formula	space group	case	functional	result	measured
hexagonal Gd2O3	P-3m1	Ti substituting for Gd, 1 in 12	DFT-PBEsol	unit-cell parameter a 3.685 Å; unit cell dimension c 5.876 Å; average bond length at the dopant site (7 nearest neighbors) 2.417 Å; per-atom volume change ΔV/V0 -0.241 %	-
ZnTeMoO6	P21212, #18	tantalum-on-molybdenum substitution, substitution level 1/4	r²SCAN+D3(BJ)	unit-cell parameter a 5.013 Å; b-axis lattice constant 5.185 Å; unit cell dimension c 8.858 Å; average bond length at the dopant site (4 nearest neighbors) 1.871 Å; per-atom volume change ΔV/V0 -1.098 %	-
Y3SbO7	Cmcm, #63	-	hybrid DFT (HSE06)	unit-cell parameter a 7.410 Å; b-axis lattice constant 10.47 Å; unit cell dimension c 7.443 Å	-
Ag5Cu3	Pmm2, #25	indium-on-silver substitution (next to 7 Ag and 6 Cu), substitution level 1/20	DFT (r2SCAN)	unit-cell parameter a 2.856 Å; b-axis lattice constant 5.782 Å; unit cell dimension c 7.399 Å; average bond length at the dopant site (13 nearest neighbors) 2.842 Å; per-atom volume change ΔV/V0 0.787 %	-
Mg2Ir5B2Ge	P4/mbm, #127	gallium-on-boron substitution, substitution level 1/8	DFT (r2SCAN)	unit-cell parameter a 9.451 Å; unit cell dimension c 2.963 Å; average bond length at the dopant site (6 nearest neighbors) 2.361 Å; per-atom volume change ΔV/V0 2.434 %	-
BeCdZn2S4	Cm, #8	nitrogen-on-sulfur substitution (site 2 of 8), 12.5% N doping	DFT (r2SCAN)	unit-cell parameter a 24.86 Å; b-axis lattice constant 3.658 Å; unit cell dimension c 6.439 Å; average bond length at the dopant site (4 nearest neighbors) 2.001 Å; per-atom volume change ΔV/V0 -7.034 %	-
Hf4NiAl	I422, #97	germanium-on-aluminum substitution, substitution level 1/4	DFT (r2SCAN)	unit-cell parameter a 6.654 Å; unit cell dimension c 5.079 Å; average bond length at the dopant site (2 nearest neighbors) 2.573 Å; per-atom volume change ΔV/V0 -0.364 %	-
Pt7Cu5	C2, #5	gold-on-platinum substitution (site 3 of 5), substitution level 1/21	DFT (r2SCAN)	unit-cell parameter a 8.934 Å; b-axis lattice constant 8.137 Å; unit cell dimension c 4.670 Å; average bond length at the dopant site (12 nearest neighbors) 2.757 Å; per-atom volume change ΔV/V0 0.435 %	-
Si4C	R-3m, #166	-	DFT (r2SCAN)	unit-cell parameter a 3.528 Å; unit cell dimension c 44.44 Å; mass density 2.587 g/cc; mean nearest-neighbor separation 2.084 Å; shortest interatomic distance d_min 1.910 Å	-
CdHgTe2	P3m1, #156	-	DFT (r2SCAN)	unit-cell parameter a 4.636 Å; unit cell dimension c 22.82 Å	-
CaNiCN	P4/nmm	B substituting for N, 1 in 8	DFT (r2SCAN)	unit-cell parameter a 3.477 Å; unit cell dimension c 7.438 Å; average nearest-neighbor distance at the doped site 1.415 Å; per-atom volume change ΔV/V0 2.262 %	-
CaV2O6	C2/m	-	DFT (r2SCAN)	unit-cell parameter a 10.12 Å; b-axis lattice constant 3.636 Å; unit cell dimension c 7.130 Å	a = 10.063, b = 3.674, c = 7.04 Å (powder, synchrotron X-ray diffraction, on the paper's own axes)